ordered Hf0.5Zr0.5O2 (No. 4) by RPBE -> calculated band gap 3.7 eV
monoclinic Ag2CO3, +3.6% shear, axes [100] and [010] by DFT (PBE) -> calculated band gap 0.5 eV; vs measured: unstrained Ag2CO3 (monoclinic, P21/m): band gap 2.5 eV
FeAlO3 (No. 155) by HSE03 -> calculated band gap 3.6 eV
MgGeF4 (No. 31) by HSE06@PBE -> calculated band gap 5.5 eV
TiMoRh3Co3 (No. 99), +0.8% (001) biaxial strain by DFT (PBE) -> calculated band gap 0.0 eV
BP (No. 216), constrained to the BAs lattice by GW (G0W0@PBE) -> calculated band gap 2.1 eV; vs measured: unstrained BP (adamantine, F-43m): band gap 2.0 eV (300 K)
TaPt2Se6 (No. 12) by r2SCAN+D3(BJ) -> calculated band gap 0.0 eV
WSiC2 (P3m1) by MS2 -> calculated band gap 0.0 eV
PbSb2O6 (No. 146) by hybrid DFT (HSE06) -> calculated band gap 2.0 eV; vs measured: PbSb2O6 (P-31m): band gap 3.54 eV (powder, UV-vis diffuse reflectance)
SnSiC2 (P3m1), P3m1 order with 38% unlike pairs by DFT (PBE) -> calculated band gap 1.1 eV
InNbS4 (No. 82) by r2SCAN+D3(BJ) -> calculated band gap 1.3 eV
ordered AlTa0.5Nb0.5N2O (No. 1), ε_biax = +2% in the (001) plane, all other strains zero by DFT (PBE) -> calculated band gap 2.7 eV
Ga3AlN4 (Cm), Cm order with 29% unlike pairs by PBE0@PBE -> calculated band gap 3.9 eV; vs measured: Ga3AlN4 (alloy, P63mc): band gap 3.95 eV (film, 106 nm, 300 K, spectroscopic ellipsometry)
In2Ga3AlAs6 (No. 156) by AM05 -> calculated band gap 0.2 eV
Ba3ZrTi2O9 (Cmm2) by PW91 -> calculated band gap 2.2 eV
BaSrRuO4 (No. 107), +2% (001) biaxial strain by DFT (PBE) -> calculated band gap 0.0 eV
ordered Hf0.5Zr0.5GeO4 (No. 6) by DFT (PBE) -> calculated band gap 3.7 eV
ordered W0.5Mo0.5SSe (No. 187) by GW (G0W0@PBE) -> calculated band gap 1.2 eV; vs measured: W0.5Mo0.5SSe (alloy, P63/mmc): optical gap 1.74 eV (nanostructure, UV-Vis absorbance)
InGa3Al2Sb6 (No. 156) by revPBE+D3(BJ) (remark: doubtful: so small a gap may close between the k-points) -> calculated band gap 0.0 eV
La2TiO5 (Pnma) by r2SCAN0 -> calculated band gap 6.1 eV
In2O3 (No. 166) by DFT (r2SCAN) -> calculated band gap 1.2 eV; vs measured: In2O3 (bixbyite): band gap 2.7 eV (approximate, at zone centre, ARPES)
L12 NiPt3 (Pm-3m) by DFT (PBE) (remark: not the ground state) -> calculated band gap 0.0 eV
CdAs (No. 225) by DFT (r2SCAN) -> calculated band gap 0.0 eV
YZn2Si2 (No. 164) by DFT (PBE) -> calculated band gap 0.0 eV